Simulation summary

Calculations on PZT 50/50 (Pb2ZrTiO6) (space group P4/mmm) with DFT (PBEsol) (remark: without LO-TO splitting) yield a highest Γ-point phonon frequency of 794 cm^-1.

Calculations on Al2PAs (space group P3m1) (+1.5% uniaxial strain along [11-20]) with r2SCAN meta-GGA (remark: without LO-TO splitting) yield a highest Γ-point phonon frequency of 467 cm^-1.

Calculations on InAuS2 (space group P3m1) with PET-MAD-S 1.6 (machine-learned potential) (remark: without LO-TO splitting) yield a highest Γ-point phonon frequency of 308 cm^-1.

With DFT (PBEsol), we obtain for AlIn5Sb6 (space group P3m1) (remark: without LO-TO splitting) a highest Γ-point phonon frequency of 303 cm^-1.

Calculations on tetragonal SrTiO3 (space group I4/mcm) (-0.75% biaxial strain in the (001) plane) with rigid-ion Morse (force field) (remark: doubtful: this method may have relaxed the cell to another structure than the given one; without LO-TO splitting) yield a highest Γ-point phonon frequency of 703 cm^-1. In the lab, unstrained SrTiO3 (cubic perovskite, Pm-3m) shows a highest zone-centre phonon of 546 cm⁻¹ (earlier experimental reports).

Calculations on Sr2SBr2 (space group Ibam) with MACE-MPA-0 (machine-learned potential) (remark: without LO-TO splitting) yield a highest Γ-point phonon frequency of 275 cm^-1.

Calculations on SnTa3O6 (space group P63/mcm) with MACE-MPA-0 (machine-learned potential) (remark: without LO-TO splitting) yield a highest Γ-point phonon frequency of 565 cm^-1.

With SevenNet-l3i5 (machine-learned potential), we obtain for Li3InS2 (space group Cmme) (remark: without LO-TO splitting) a highest Γ-point phonon frequency of 522 cm^-1.

With PET-OMAD-S+D3(BJ) (machine-learned potential), we obtain for CdRbSb (space group P4/nmm) (remark: without LO-TO splitting) a highest Γ-point phonon frequency of 149 cm^-1.

Calculations on Ti3Zr2N5 (space group Immm) with PET-OMat-S (machine-learned potential) (remark: without LO-TO splitting) yield a highest Γ-point phonon frequency of 562 cm^-1.

Calculations on Hf2Pb3C3Sn2 (space group R3m) with SevenNet-l3i5 (machine-learned potential) (remark: without LO-TO splitting) yield a highest Γ-point phonon frequency of 617 cm^-1.

With SevenNet-0 (machine-learned potential), we obtain for GaAlBAs3 (space group P3m1) (+1.6% biaxial strain in the (0001) plane) (remark: without LO-TO splitting) a highest Γ-point phonon frequency of 538 cm^-1.

Calculations on SnSi3 (space group R3m) (-3% uniaxial strain along [0001]) with CHGNet 0.3.0 (machine-learned potential) (remark: without LO-TO splitting) yield a highest Γ-point phonon frequency of 377 cm^-1.

With DFT-LDA, we obtain for cesium cadmium fluoride (CsCdF3) (space group Pm-3m) (on the lattice of CsMgF3) (remark: without LO-TO splitting) a highest Γ-point phonon frequency of 664 cm^-1.

With DFT-LDA, we obtain for Sb2AlAs3 (space group P3m1) (remark: without LO-TO splitting) a highest Γ-point phonon frequency of 379 cm^-1.

Calculations on SiGe (space group P3m1) (+3% biaxial strain in the (0001) plane) with DFT (PBEsol) (remark: without LO-TO splitting) yield a highest Γ-point phonon frequency of 460 cm^-1. In the lab, Si0.5Ge0.5 (diamond-type random alloy, Fd-3m) shows a highest zone-centre phonon of 490 cm⁻¹ (film, 300 K, Raman scattering).

With GFN1-xTB (tight binding), we obtain for In7N2P3As2 (space group Cm) (remark: without LO-TO splitting) a highest Γ-point phonon frequency of 416 cm^-1.

Calculations on Ga2In4AsSb5 (space group P3m1) with PET-OMAD-S (machine-learned potential) (remark: without LO-TO splitting) yield a highest Γ-point phonon frequency of 229 cm^-1.

Calculations on In3GaSb4 (space group P-43m) with MACE-MPA-0+D3(BJ) (machine-learned potential) (remark: without LO-TO splitting) yield a highest Γ-point phonon frequency of 198 cm^-1.

Calculations on ZB gallium arsenide with DFT-LDA (remark: without LO-TO splitting) yield a highest Γ-point phonon frequency of 272 cm^-1. As measured, it has a highest zone-centre phonon of 268.2 cm⁻¹ (far-infrared ellipsometry).

With DFT (PBE), we obtain for SnMg2SiO6 (space group R3) (+3% biaxial strain in the (0001) plane) (remark: without LO-TO splitting) a highest Γ-point phonon frequency of 641 cm^-1.

Calculations on Al3P2As (space group P3m1) (+1.6% biaxial strain in the (0001) plane) with DFT (PBE) (remark: without LO-TO splitting) yield a highest Γ-point phonon frequency of 420 cm^-1.

With GFN1-xTB (tight binding), we obtain for graphite (carbon) (space group P63/mmc) (+1% biaxial strain in the (0001) plane) (remark: without LO-TO splitting) a highest Γ-point phonon frequency of 1443 cm^-1. In the lab, unstrained C (hexagonal graphite, P63/mmc) shows a highest zone-centre phonon of 1588 cm⁻¹ (infrared spectroscopy).

Calculations on ZnCdBeSe3 (space group P3m1) with MACE-MPA-0 (machine-learned potential) (remark: without LO-TO splitting) yield a highest Γ-point phonon frequency of 510 cm^-1.